DFT results

Task: estimate the r2SCAN+SOC result for LaWN2 (P4/mmm).
Answer: volume 14.4 Å³ per atom

Q: What does rMS-RPBEl give for monoclinic Na₄AuIBrCl (P2/m, no. 10)?
A: The volume is 29.5 Å³ per atom.

Task: estimate the DFT (PBEsol) result for tetragonal NbAl₃ (P4/mmm, no. 123).
Answer: volume 16.4 Å³ per atom

Task: estimate the DFT (r2SCAN) result for tetragonal NiInSn (I4/mmm, no. 139).
Answer: volume 19.4 Å³ per atom

Task: estimate the rVV10 result for monoclinic Al₂S₃ (C2/m, no. 12).
Answer: volume 22.7 Å³ per atom

Task: estimate the DFT (PBEsol) result for A15 Nb3Ge (Pm-3n) (+3% uniaxial strain along [001]).
Answer: volume 16.8 Å³ per atom
When unstrained Nb3Ge (Pm-3n) is measured, the volume is 17.25 Å³/atom (diffraction).

Task: estimate the DFT (r2SCAN) result for hexagonal CaAgP (P6₃/mmc, no. 194).
Answer: volume 20.8 Å³ per atom
In experiments on CaAgP (P-62m), the volume is 19.93 Å³/atom (diffraction).

Task: estimate the EAM (force field) result for tetragonal TiMoCu (P4/nmm, no. 129) (biaxially strained by +0.75% in the (100) plane).
Answer: volume 15.3 Å³ per atom

Task: estimate the DFT (r2SCAN) result for AuAgCu (I4mm).
Answer: volume 15.4 Å³ per atom

Task: estimate the DFT (r2SCAN) result for tetragonal ordered Cd₀.₅Hg₀.₅Se (P4/mmm, no. 123).
Answer: volume 23.3 Å³ per atom

Task: estimate the DFT-LDA result for MgTe (R-3m) (+0.5% biaxial strain in the (0001) plane).
Answer: volume 31.3 Å³ per atom
Measurements on unstrained MgTe (P63mc) find a volume of 32.42 Å³/atom (diffraction).

Q: What does DFT (PBEsol) give for ZrTiTa2Si2 (P4mm)?
A: The volume is 17.0 Å³ per atom.

Q: What does PET-OMat-S (machine-learned potential) give for NbRh2Al3 (P4/mmm) (+2% biaxial strain in the (001) plane)?
A: The volume is 14.9 Å³ per atom.

Task: estimate the optB88-vdW result for tetragonal NbW₃ (P4₂/mmc, no. 131).
Answer: volume 16.8 Å³ per atom

Q: What does PET-OMAD-S (machine-learned potential) give for tetragonal BeZnGe₂As₄ (I4̄2m, no. 121)?
A: The volume is 20.9 Å³ per atom.

Task: estimate the DFT (PBEsol) result for rhombohedral In₃C₂ (R3̄m, no. 166).
Answer: volume 15.8 Å³ per atom

Q: What does SevenNet-0 (machine-learned potential) give for tetragonal Ti₄RhAu₃ (I4/mmm, no. 139)?
A: The volume is 16.7 Å³ per atom.

Q: What does optPBE-vdW give for TiTa2V3N6 (P3m1)?
A: The volume is 9.7 Å³ per atom.

Task: estimate the MACE-MPA-0 (machine-learned potential) result for FeBe3 (P4/mmm) (remark: not the ground state).
Answer: volume 8.1 Å³ per atom

Task: estimate the hybrid DFT (HSE06) result for tetragonal Y₂CuSn (P4/mmm, no. 123).
Answer: volume 24.3 Å³ per atom

Q: What does DFT (r2SCAN) give for monoclinic ordered Hf₀.₇₅Zr₀.₂₅S₂ (P2/m, no. 10) (remark: doubtful: two programs disagree under PBEsol)?
A: The volume is 22.3 Å³ per atom.

Q: What does PET-MAD-S 1.6 (machine-learned potential) give for Ca3Cu2 (P-3m1)?
A: The volume is 26.6 Å³ per atom.

Task: estimate the r2SCAN+rVV10 result for rhombohedral PbSc₂RuO₆ (R3, no. 146).
Answer: volume 12.6 Å³ per atom

Q: What does PBEsol+D3 give for orthorhombic Cu₂HgSiSe₂S₂ (Fmm2, no. 42)?
A: The volume is 20.3 Å³ per atom.